First-principles data

Formula & Space group & Case & Functional & Remark & Result & measured \\
\hline
W3Pt & P2/m & - & BEEF-vdW & - & atomic volume 16.1 Å³/atom & - \\
MgRuIrGe & F$\bar{4}$3m & - & PET-OMat-S (machine-learned potential) & - & lowest optical phonon frequency at Γ (imaginary shown as negative) 145.4 cm⁻¹ & - \\
HfSi$_{3}$C$_{4}$ & R3m & - & r2SCAN & - & atomic volume 11.7 Å³/atom & - \\
Cd$_{3}$Y$_{6}$Al$_{2}$In & Immm & - & PBEsol & - & electronic density of states near the Fermi level (within about 0.4 eV) 0.681 states/eV per atom; modulus of rigidity (Hill average) 35.72 GPa; aggregate Young's modulus Y (VRH) 90.85 GPa; Poisson's ratio (Voigt–Reuss–Hill average) 0.272; v$_{L}$ (polycrystal) 4.397 km/s; polycrystalline transverse sound velocity 2.462 km/s & - \\
ordered Ba$_{0.25}$Ca$_{0.75}$O & P4/mmm & - & PBEsol & - & E$_{form}$ -2.81 eV atom⁻¹ & - \\
NiY$_{2}$SiO$_{6}$ & R$\bar{3}$ & - & TASK & - & magnetic moment per atom 0.20 μB/atom & - \\
SrLaAgSeTe$_{2}$ & Cmcm & - & HSE06 & - & atomic volume 30.8 Å³/atom & - \\
Co$_{3}$N & P6$_{3}$22 & -2.25% biaxial strain in the (11-20) plane, other dimensions held & HISS & doubtful: the cell isn't fully relaxed & electronic density of states near the Fermi level (within about 0.2 eV) 0.036 states/eV per atom; spin polarization near the Fermi level -81.37 %; maximum site-projected spin moment 1.986 μ_B; ΔE vs. the undeformed cell -61.74 meV per atom; mean in-plane stress σ$_{∥}$ (positive = tensile) 0.887 GPa & - \\
MgZr$_{3}$Pt$_{2}$AuAl$_{2}$ & Amm2 & - & HSEsol & - & electronic density of states near the Fermi level (within about 0.2 eV) 0.221 states/eV per atom & - \\
MgHgSeTe & Cm & - & HSE06 & - & E$_{form}$ -0.73 eV atom⁻¹ & - \\
ordered Sc$_{0.625}$Ga$_{0.375}$N & Pmmm & - & r2SCAN0 & - & atomic volume 10.6 Å³/atom & - \\
TiSnS$_{2}$Se$_{2}$ & Pm & at 4 GPa & r2SCAN+D3(BJ) & - & atomic volume 20.8 Å³/atom & - \\
Ca$_{2}$InSbO$_{6}$ & C2/m & +1.6% biaxial strain in the (100) plane, other dimensions held & LDA & - & calculated VBM–CBM gap 1.96 eV & unstrained Ca2InSbO6 (P21/c): band gap = 4.5 eV (powder, diffuse reflectance) \\
CsKRb2Li4Te4 & I4mm & +0.75% biaxial strain in the (001) plane & r2SCAN & - & ΔE vs. the undeformed cell 0.383 meV per atom; mean in-plane stress σ$_{∥}$ (positive = tensile) 0.248 GPa & - \\
RaS$_{2}$ & C2/c & +0.8% biaxial strain in the (001) plane & HSE06 & - & lowest optical phonon frequency at Γ (imaginary shown as negative) 50.36 cm⁻¹ & - \\
ordered GaP$_{0.5}$Sb$_{0.5}$ & R3m & - & MACE-MPA-0+D3(BJ) (machine-learned potential) & - & E$_{form}$ -0.19 eV atom⁻¹ & - \\
Cd2HgZn2S5 & R3m & - & r2SCAN+D3(BJ)+SOC & - & E$_{form}$ -0.77 eV atom⁻¹ & - \\
Pb$_{3}$SnTe$_{4}$ & Cmmm & - & GFN1-xTB (tight binding) & - & atomic volume 28.9 Å³/atom & - \\
ordered AlAs$_{0.25}$Sb$_{0.75}$ & P3m1 & +3% uniaxial strain along [0001], other dimensions held & HSE06 & - & calculated min. direct gap 0.870 eV & - \\
3R-NbSe$_{2}$ & - & +1% biaxial strain in the (0001) plane, other dimensions held & HSE12s & - & calculated VBM–CBM gap 0.00 eV & unstrained NbSe2 (2H, P63/mmc): band gap = 0 eV (a metal, no gap) \\
LuBiO2S & P3m1 & - & PBEsol & - & second-order elastic constant C$_{13}$ 88.39 GPa; second-order elastic constant C$_{33}$ 189.4 GPa; second-order elastic constant C$_{44}$ 72.74 GPa; Poisson's ratio (Voigt–Reuss–Hill average) 0.301; v$_{L}$ (polycrystal) 4.652 km/s; polycrystalline transverse sound velocity 2.483 km/s & - \\
Cd2MgS2Te & Imm2 & - & r2SCAN & doubtful & hole effective mass m$_{h}$* harmonically averaged over directions 0.597 m₀ & - \\
Zn$_{2}$ZrO$_{4}$ & Fd$\bar{3}$m & - & PET-MAD-S 1.6 (machine-learned potential) & - & modulus of rigidity (Hill average) 52.13 GPa; aggregate Young's modulus Y (VRH) 141.7 GPa; second-order elastic constant C$_{11}$ 203.1 GPa; second-order elastic constant C$_{12}$ 149.4 GPa; second-order elastic constant C$_{44}$ 81.11 GPa; Poisson's ratio (Voigt–Reuss–Hill average) 0.359 & - \\
BaCaCu2Si2 & P-3m1 & - & HISS & - & atomic volume 22.8 Å³/atom & - \\